DFT results

r2SCAN predicts that the (01-1) facet of (NH4)3RbSn4Cl12 (P1) (remark: perhaps lowered by a distortion) has a surface formation energy of 0.12 J/m².
r2SCAN predicts that potassium dihydrogen orthovanadate (P212121) has an enthalpy of formation of -1.95 eV per atom.
r2SCAN gives the (001) facet of NaNb8C6S4 (P2/m) a surface formation energy of 0.38 J/m².
HSE06 predicts that GdSnTaO6 (P21/c) has a calculated energy gap of 4.65 eV.
r2SCAN predicts that Sc4Os3In (Cmmm) has a ρ_calc of 10.18 g/cm³, an energy relative to competing phases of 26 meV per atom, an atomisation energy per atom of 5.84 eV per atom and a total density of states (TDOS) at EF of 0.45 per eV per atom.
r2SCAN predicts that TiHg (P4/nmm) has a shear modulus of 19 GPa and a Young's modulus of 53 GPa.
r2SCAN+rVV10 predicts that copper indium ditelluride (I-42d) has a volume per atom of 29.9 Å^3/atom. Experimentally, it has a volume of 29.33 Å³/atom (diffraction).
PBEsol gives Tm2HfSb6 (P-62m) (remark: 4f levels left out) a calculated energy gap of 0.00 eV.
r2SCAN gives barium bismuth oxide (P-1) a ρ_calc of 7.70 g/cm³, an energy relative to competing phases of 72 meV per atom and an atomisation energy per atom of 4.49 eV per atom. In experiments on BaBiO3 (orthorhombic), the density is 7.88 g/cm³.
r2SCAN predicts that Pb2RuI6 (P-31m) has a ρ_calc of 5.63 g/cm³ and an atomisation energy per atom of 2.64 eV per atom.
the study of doping limits (r2SCAN+rVV10, against HSE06's band edges) gives BiInSe3 (R3m) a p-type pinning level E_pin − E_VBM of -0.01 eV and an n-type pinning energy below the CBM of 0.09 eV.
r2SCAN gives the (100) surface of TiSb (P213) an electron work function of 4.22 eV.
r2SCAN+rVV10 gives In2SeS (P63mc) a net spin moment of 0.00 Bohr magnetons per atom.
r2SCAN gives Pt2Cd5 (Ibam) a volume per atom of 19.3 Å^3/atom.
r2SCAN predicts that the (111) facet of half-Heusler MgPtSn has a surface formation energy of 0.94 J/m².
PBEsol gives bismuth ruthenium oxide (Fd-3m) a volume per atom of 12.2 Å^3/atom.
r2SCAN+rVV10 gives Pd3Tl3Bi4 (I-43d) a net spin moment of 0.00 Bohr magnetons per atom.
r2SCAN predicts that the (11-1) facet of Ca18Mg5PtO24 (P-1) has a surface formation energy of 1.15 J/m².
HSE06 predicts that Sr2Nd2O5 (Cmcm) (remark: 4f levels left out) has a calculated direct band gap of 4.49 eV.
r2SCAN+rVV10 predicts that Li2NiSn (F-43m) has a ρ_calc of 5.59 g/cm³, an energy relative to competing phases of 20 meV per atom, an atomisation energy per atom of 3.23 eV per atom and a total density of states (TDOS) at EF of 0.42 per eV per atom.
r2SCAN+rVV10 predicts that the (11-22) facet of HgXe35 (P-6m2) has a surface formation energy of 0.07 J/m².
r2SCAN predicts that PrAl3C3 (P-6m2) has a volume per atom of 13.2 Å^3/atom.
r2SCAN gives Ti3WC4 (P63mc) a K0 of 297 GPa.
HSE06 gives Zr2GeAsS4 (P-3m1) a net spin moment of 0.00 Bohr magnetons per atom.
HSE06 gives Cu2Mg7O9 (I4/mmm) an enthalpy of formation of -2.29 eV per atom.
r2SCAN gives the (01-15) facet of Nd2Ni2S (R-3m) an electron work function of 3.16 eV.
r2SCAN predicts that ThSn2O4 (I4/mmm) has a K0 of 51 GPa.
r2SCAN predicts that Dy16O23(O2) (P1) has a shear modulus of 67 GPa and a Young's modulus of 174 GPa.
r2SCAN+D4 predicts that Ga2Cr7Te16 (R-3m) has a ρ_calc of 6.20 g/cm³, an energy relative to competing phases of 83 meV per atom and a total density of states (TDOS) at EF of 0.21 per eV per atom.
r2SCAN+U+rVV10 predicts that CuMg2O3 (P4/nmm) has a volume per atom of 9.3 Å^3/atom.
r2SCAN predicts that the (10-10) facet of SbSi6N7 (P31c) (against: Si) has an ionization potential (semilocal DFT) of 5.46 eV and a semilocal EA of 2.51 eV.
r2SCAN+U gives magnesia (I4/m) a ρ_calc of 2.38 g/cm³. In the lab, MgO (Fm-3m) shows a density of 3.5 g/cm³ (theoretical density).